compound & symmetry & system & theory & remark & result & experiment \\
\hline
kappa-Fe$_3$AlC & - & - & PBE & - & magnetic moment 0.6 Bohr magnetons per atom & - \\
monoclinic Fe$_2$CoCu & P2/m & (001)-plane biaxial strain: +2.4% & EAM (force field) & - & cell volume per atom 12 Å³/atom & - \\
zinc blende CdS & F$\bar{4}$3m & - & PBEsol & - & polycrystalline transverse sound velocity 1.905 km s⁻¹; θ$_D$ from elastic constants 219.6 K & CdS (wurtzite, P63mc): transverse speed of sound 1.84 km/s, Debye temperature 215 K (calorimetric, low-temperature limit) \\
orthorhombic HfTi$_2$VS$_8$ & Pmmm & - & PBE & - & N(E) within ~0.4 eV of E$_F$ 0.375 states/eV per atom; spin polarisation near the Fermi level 56.85 %; maximum atom-resolved spin moment 0.981 μB & - \\
hcp Nb & - & - & r2SCAN & - & N(E) within ~0.2 eV of E$_F$ 1.306 states/eV per atom & - \\
tetragonal Sr$_2$MnSnO$_6$ & I4/m & - & PBEsol & doubtful & directionally averaged hole effective mass (harmonic mean) 2.576 m_e & - \\
TiO$_2$(B) & C2/m & - & r2SCAN & doubtful: it includes the strain energy of another functional's geometry & relative energy E$_{rel}$ (reference: Pnma structure) -69.54 meV/atom & - \\
tetragonal BaTi$_2$SnO$_6$ & P4/mmm & - & MACE-MPA-0+D3(BJ) (machine-learned potential) & - & G$_H$ 85.48 GPa; Young's modulus (Voigt–Reuss–Hill average) 222.3 GPa; elastic stiffness c11 324.0 GPa; elastic stiffness c12 108.5 GPa; elastic stiffness c13 123.1 GPa; elastic stiffness c33 311.9 GPa & - \\
tetragonal ZrAgZnC$_2$ & I$\bar{4}$m2 & (001)-plane biaxial strain: -2.4% & PET-OMAD-S (machine-learned potential) & - & cell volume per atom 18 Å³/atom & - \\
rock-salt YN & Fm-3m & - & optB86b-vdW & - & computed direct band gap 0.561 eV & smallest direct gap 1.45 eV (powder, optical absorption edge) \\
BC8 Si & - & - & r2SCAN & - & cell volume per atom 18 Å³/atom & volume 18.26 Å³/atom (diffraction) \\
trigonal TaWSSe$_3$ & P3m1 & (11$\bar{2}$0)-plane biaxial strain: -2.4% & rVV10 & - & a 3.344 Å; lattice parameter c 12.47 Å; volumetric mass density 8.559 g/cc; mean nearest-neighbor separation 2.537 Å; minimum first-shell coordination distance d$_{min}$ of Ta 2.587 Å; longest Ta–X distance (X = first-shell neighbor) 2.613 Å & - \\
orthorhombic ordered ZnS$_{0.5}$Se$_{0.5}$ & Pmn2$_1$ & - & r2SCAN & - & computed E$_{gap}$ 2.2 eV & - \\
TiHfSi & P63/mmc & +1.2% biaxial strain in the (0001) plane & r2SCAN & doubtful & N(E) within ~0.2 eV of E$_F$ 0.294 states/eV per atom & - \\
monoclinic Cd$_2$MnZnSe$_4$ & Cm & - & PBE & - & ΔH$_f$ -0.6 eV/atom & - \\
hexagonal La$_2$O$_3$ & P$\bar{3}$m1 & under biaxial strain of -3% in the (0001) plane, other dimensions fixed & PBEsol & without LO-TO splitting & highest Γ-point phonon frequency 464 cm-1 & unstrained La2O3 (P-3m1): highest zone-centre phonon 408 cm⁻¹ (single crystal, Raman spectroscopy) \\
CuPt-ordered InP$_{0.5}$As$_{0.5}$ & - & (0001)-plane biaxial strain: +1% & MACE-MPA-0 (machine-learned potential) & - & lowest zone-center optical phonon frequency (negative if imaginary) 52.94 cm-1 & - \\
trigonal VSnS$_4$ & P$\bar{3}$m1 & under uniaxial strain of +2% in the [1$\bar{1}$00] direction & PBE+D3(BJ) & - & a 3.522 Å; lattice parameter c 11.18 Å; volumetric mass density 4.171 g/cc; mean nearest-neighbor separation 2.470 Å; minimum first-shell coordination distance d$_{min}$ of S 2.406 Å; longest S–X distance (X = first-shell neighbor) 2.550 Å & - \\
HfZrC2 & Imma & - & PET-OMat-S (machine-learned potential) & - & ΔH$_f$ -1.0 eV/atom & - \\
orthorhombic BaMn$_2$Ge$_2$O$_7$ & Cmcm & - & PBE+U & - & cell volume per atom 17 Å³/atom & - \\
hcp Hf & P6$_3$/mmc & - & AM05 & - & N(E) within ~0.2 eV of E$_F$ 0.790 states/eV per atom; ħω_p (directional average) 4.253 eV; ab-plane unscreened plasma frequency 4.161 eV; ħω_p,c 4.432 eV; product of resistivity and electron mean free path, averaged over directions 13.58 10⁻¹⁶ Ω m²; in-plane ρ$_0$ × λ (⊥ c) 15.19 10⁻¹⁶ Ω m² & - \\
rhombohedral HfZr$_2$Nb$_2$N$_5$ & R3m & (0001)-plane biaxial strain: -1.6% & PBE & - & cell volume per atom 11 Å³/atom & - \\
cubic PbGe & F$\bar{4}$3m & - & LDA & - & bulk modulus B 45 GPa & - \\
rhombohedral InScO$_3$ & R3c & same cell size and shape as InAlO$_3$ & PBE & - & computed E$_{gap}$ 3.6 eV & - \\